C6H9BF3NO (P21/c): calculated and measured properties

Volume. Experiment gives 9.22 Å³/atom (98 K, diffraction). Calculations give 8.894 Å³/atom with rVV10, 8.78 Å³/atom with r2SCAN+D3(BJ), 8.392 Å³/atom with vdW-DF-C09, 9.152 Å³/atom with HSE06+D3(BJ) and 8.848 Å³/atom with SevenNet-l3i5+D3(BJ) (machine-learned potential).